| Formula | Space group | experiment | Theory | Remark | Result |
|---|---|---|---|---|---|
| NiC4Bi2 | #11 | - | r²SCAN+rVV10 | - | formation energy from the elements 0.1 eV per atom |
| Na5Mg3Mn2Se10 | #12 | - | PBEsol | the magnetic order is undecided | maximum atomic magnetic moment μ_max 2.90 Bohr magnetons; Js 0.16 T; absolute spin polarisation at the Fermi level 1 %; min(E_non-FM) − EFM 2 meV per magnetic atom |
| NaNbSe2 | P63/mmc | volume 20.10 Å³/atom (diffraction) | r2SCAN | - | volume per atom 20 Å^3/atom |
| Li4PbO4 | #63 | density 4.98 g/cm³ (orthorhombic) | r2SCAN | - | volumetric mass density 5.05 g cm⁻³; E_hull (compound itself excluded from the hull) -13 meV per atom; cohesive energy of the solid 4.00 eV per atom |